Calculated properties

Ge3C (P3m1, #156) by PBE => volume 17.9 Å³ per atom
MgSiP2 (Pna21) by PBE => volume 21.3 Å³ per atom [observed: MgSiP2 (I-42d): volume 20.65 Å³/atom (diffraction)]
SrCaAsI (Pmm2, #25) by PBEsol+D3(BJ) => volume 41.5 Å³ per atom
Li2PdIn (F-43m), +2.25% uniaxial strain along [111] by PET-MAD-S 1.6 (machine-learned potential) => volume 16.2 Å³ per atom
NbW3S5Se3 (Pm, #6), +1.5% biaxial strain parallel to (001) by PBE+D3(BJ) => volume 19.0 Å³ per atom
barium aluminum silicide BaAlSi (P-6m2, #187) by r²SCAN => volume 27.8 Å³ per atom
PbCd5S2Se4 (Cm) by PBEsol => volume 28.5 Å³ per atom
AsAlO3 (R3m), at 6 GPa by PBE => volume 11.1 Å³ per atom
Ca2Zr2Se3Te3 (Amm2, #38) by PBE => volume 32.9 Å³ per atom
39R-SiC, +4.5% biaxial strain parallel to (0001) by PBEsol => volume 11.2 Å³ per atom [observed: unstrained SiC (P3m1): volume 10.34 Å³/atom (diffraction)]
hafnium zirconium boride HfZrB2 (P4/mmm, #123) by PBEsol => volume 14.1 Å³ per atom
zinc-blende SiGe by PBE+rVV10L => volume 21.9 Å³ per atom
Ni-Cu-Sn compound Ni2CuSn (Fm-3m, #225) by PBE => volume 13.8 Å³ per atom [observed: volume 13.05 Å³/atom (diffraction)]
HfZrTi2Nb2N6 (P3m1), +2.4% biaxial strain in the (0001) plane by PBEsol => volume 10.7 Å³ per atom
barium cadmium fluoride Ba3CdF8 (Pm, #6), uniaxially strained by +2.4% along [100] by PBE => volume 18.1 Å³ per atom
TaSbO5 (Pmc2_1, #26) by PET-OMat-S (machine-learned potential) => volume 14.1 Å³ per atom
wurtzite BP by GFN1-xTB (tight binding) => volume 12.0 Å³ per atom [observed: BP (F-43m): volume 11.68 Å³/atom (diffraction)]
manganese chromium oxide MnCr2O4 (F-43m, #216) by PBEsol => volume 10.5 Å³ per atom [observed: MnCr2O4 (Fd-3m): volume 10.72 Å³/atom (diffraction)]
scheelite LaNbO4, -1% biaxial strain parallel to (001) by PET-OMAD-S (machine-learned potential) => volume 14.1 Å³ per atom [observed: unstrained LaNbO4 (C2/c): volume 13.95 Å³/atom (diffraction)]
GeSi2N4 (P2_1/m, #11), -2% biaxial strain parallel to (001) by GFN1-xTB (tight binding) => volume 11.6 Å³ per atom
WGeSiO6 (P2, #3) by PBE => volume 16.5 Å³ per atom
titanium nitride TiN by MEAM (force field) => volume 9.5 Å³ per atom [observed: volume 9.51 Å³/atom (diffraction)]
Ti (P6/mmm) by EAM (force field) => volume 18.1 Å³ per atom [observed: Ti (P63/mmc): volume 17.64 Å³/atom (diffraction)]
SiGe7 (Pmm2, #25), +0.5% biaxial strain parallel to (001) by PBE => volume 23.7 Å³ per atom
cadmium gallium arsenide CdGa2As2 (Cmmm, #65), pressurized to 6 GPa by r²SCAN+D3(BJ) => volume 18.7 Å³ per atom
Sn2GeSiO8 (Cmm2), -2.4% biaxial strain in the (010) plane by PBEsol => volume 9.9 Å³ per atom
magnesium zinc oxide MgZnO2 (P3m1, #156), -1% biaxial strain parallel to (0001) by rigid-ion Morse (force field) => volume 11.8 Å³ per atom
dhcp Al, +2% biaxial strain parallel to (0001) by r²SCAN => volume 16.4 Å³ per atom [observed: unstrained Al (Fm-3m): volume 16.60 Å³/atom (diffraction)]
rutile VO2 by SevenNet-0 (machine-learned potential) (remark: doubtful: it relaxed to a cell whose proportions differ from the given one's by over 8%) => volume 10.3 Å³ per atom [observed: volume 9.77 Å³/atom (diffraction)]
Sr2OsO2S2 (Imm2, #44) by vdW-DF-C09 => volume 18.1 Å³ per atom
zinc-blende SnGe, uniaxially strained by +0.5% along [111] by GFN1-xTB (tight binding) => volume 28.3 Å³ per atom
Ge15Si (P3m1, #156) by SCAN => volume 22.5 Å³ per atom